Calculations on PbFe5 (Cmmm) with PET-OMat-S (machine-learned potential) yield a K_0 of 110 GPa.

With r2SCAN, we obtain for FeCdC2O6 (R-3) (non-spin-polarized) an atomic volume of 10 Å³ per atom.

Calculations on double perovskite CoFeLa2O6 (R-3) with SOGGA yield a heat of formation of -2.4 eV atom⁻¹.

Calculations on Al2InP3 (C2/m) (at a pressure of 0.5 GPa) with r2SCAN yield an atomic volume of 22 Å³ per atom.

With PET-OMAD-S (machine-learned potential), we obtain for SnCd2SiAs4 (Fmm2) an atomic volume of 26 Å³ per atom.

With HSE06+BSE, we obtain for He (Fm-3m) an E_B of the lowest-lying direct exciton of 5.602 eV, an E_opt (first bright exciton) of 15.34 eV and a refractive index at 589 nm including excitonic effects of 1.146.

Calculations on TbPtC2 (Amm2) (-1% uniaxial strain along [100]) with PBEsol yield a mean Fermi velocity ⟨v_F⟩ of 0.702 10⁵ m/s, a spin polarization P close to the Fermi level of -90.07 %, a maximum atom-resolved spin moment of 5.739 μB, an E_strain of 0.546 meV/atom and a longitudinal stress in uniaxial tension (+) or compression (−) of -1.532 GPa.

In the lab, GaMnNi2 (Fm-3m) shows a saturation moment per atom of 1.05 μB. Calculations on GaMnNi2 (I4/mmm) with LDA yield a magnetization M of 0.9 Bohr magnetons per atom.

With r2SCAN, we obtain for HfZnCu2S4 (P-42m) an effective mass of electrons of 0.55 m_0.

With rVV10, we obtain for Al4Co3 (I4/mmm) (ε_biax = +0.75% in the (001) plane) a D(E) averaged from about 0.2 eV below to about 0.2 eV above E_F of 0.532 states/eV per atom, a spin polarization P close to the Fermi level of -13.69 %, a maximum atom-resolved spin moment of 1.081 μB, a magnetocrystalline anisotropy energy (positive for an easy axis) of -0.096 meV/atom, a MAE per unit volume (positive for easy-axis anisotropy) of -1.196 MJ/m³ and an orbital magnetic moment of the most magnetic element of 0.042 μB.

With MACE-MPA-0 (machine-learned potential), we obtain for NaSbSe2 (C2/c) a G_VRH of 12.46 GPa, a Hill-averaged Young's modulus of 30.72 GPa, a Poisson's ratio (Voigt–Reuss–Hill average) of 0.233, a longitudinal wave velocity of the polycrystalline aggregate of 2.820 km s⁻¹, an isotropic aggregate V_S of 1.664 km s⁻¹ and a θ_D^el of 180.9 K.

With r2SCAN+rVV10, we obtain for Al6Ga2Mn (P-62m) (under uniaxial strain of +1% in the [0001] direction) a D(E) averaged from about 0.2 eV below to about 0.2 eV above E_F of 0.315 states/eV per atom, an E_strain of 0.621 meV/atom and a longitudinal stress in uniaxial tension (+) or compression (−) of 1.178 GPa.

When Mn2ThSi2 (I4/mmm) is measured, the volume is 16.70 Å³/atom (diffraction). With PBEsol, we obtain for Mn2ThSi2 (I4/mmm) (120° spin spiral) an atomic volume of 16 Å³ per atom.

Calculations on C14H14N4O4 (P-1) (+3% equibiaxial strain in (001), other strain components zero) with DD-r2SCANH yield a computed band gap of 5.0 eV.

Calculations on CoMgIn3 (Pm-3m) with GW (G0W0 from PBEsol) yield a D(E) averaged from about 0.2 eV below to about 0.2 eV above E_F of 0.588 states/eV per atom.

Calculations on Y3La3P2As4 (C2) (under uniaxial strain of -1.5% in the [010] direction) with PBEsol yield a D(E) averaged from about 0.4 eV below to about 0.4 eV above E_F of 0.168 states/eV per atom, an E_strain of 1.906 meV/atom and a longitudinal stress in uniaxial tension (+) or compression (−) of -1.570 GPa.

With GW (G0W0 from HSE06), we obtain for CdMgS2 (P3m1) a computed minimum direct band gap of 3.744 eV.

Calculations on BaCaBiBr (R-3m) with PBEsol yield a lowest ω_opt(Γ) (< 0 if imaginary) of 38.40 cm⁻¹, a relative permittivity ε_r (electronic contribution, averaged over directions) of 6.373 and a long-wavelength refractive index n_∞ averaged over polarisation directions of 2.525.

Calculations on GaI2 (Cm) with LDA (remark: doubtful) yield a directional harmonic mean hole mass ⟨1/m_h*⟩⁻¹ of 1.192 m_0.

Calculations on BiHfBa2O6 (C2/m) with PBEsol yield a heat of formation of -2.6 eV atom⁻¹.

Calculations on Co5Mn2 (R-3m) with SevenNet-0 (machine-learned potential) yield a heat of formation of -0.1 eV atom⁻¹.

Calculations on C4Cl4S3 (P-1) (at a pressure of 2 GPa) with r2SCAN+rVV10 yield a computed minimum direct band gap of 2.133 eV.

Calculations on C18H16S2 (P2_1/c) with r2SCAN+D3(BJ) (remark: without LO-TO splitting) yield a highest-frequency Γ mode without LO–TO splitting of 3187 cm⁻¹.

With PBEsol, we obtain for γ′-Co4N (ε_biax = +0.75% in the (001) plane) a mass density of 8.219 g cm⁻³, an average nearest-neighbor distance ⟨d_NN⟩ of 1.997 Å, a shortest Co nearest-neighbour distance of 1.833 Å, a longest center-to-vertex distance in the Co coordination polyhedron of 2.623 Å and a (001) out-of-plane strain of -0.465 %.

With PBEsol, we obtain for MoV2TiO6 (R3) a maximum atom-resolved spin moment of 1.504 μB.

Calculations on AgCrP2S6 (P2/c) (-2.4% uniaxial strain along [001]) with r2SCAN+rVV10 (remark: not the ground state) yield a magnetization M of 0.3 Bohr magnetons per atom.

Calculations on SnZnMg2O4 (C2/m) with mBEEF yield a computed band gap of 0.9 eV.

Calculations on InLaRb2O4 (P2/m) (keeping the Rb2LaYO4 lattice) with PBEsol yield an isotropic aggregate V_S of 2.432 km s⁻¹ and a θ_D^el of 308.1 K.

With PBEsol, we obtain for CrLuO4 (C2/c) (keeping the LuMoO4 lattice) a computed band gap of 0.0 eV.

With r2SCAN, we obtain for Hf4N (Cmce) (at a pressure of 5 GPa) a lattice parameter along the a axis of 6.312 Å, a lattice parameter b of 11.11 Å, a lattice parameter c of 5.081 Å, a mass density of 13.57 g cm⁻³, an average nearest-neighbor distance ⟨d_NN⟩ of 2.202 Å and a shortest N nearest-neighbour distance of 2.195 Å.

With r2SCAN, we obtain for NbTa2Hf9O3 (P-3m1) (under uniaxial strain of -0.75% in the [0001] direction) an atomic volume of 17 Å³ per atom.

With HSE06, we obtain for BaGa2B2Se7 (R32) a mass density of 3.587 g cm⁻³, an average nearest-neighbor distance ⟨d_NN⟩ of 2.142 Å, a lattice parameter along the a axis of 6.359 Å, a lattice parameter c of 33.75 Å and a first-shell ⟨d⟩ at the Se site of 2.031 Å.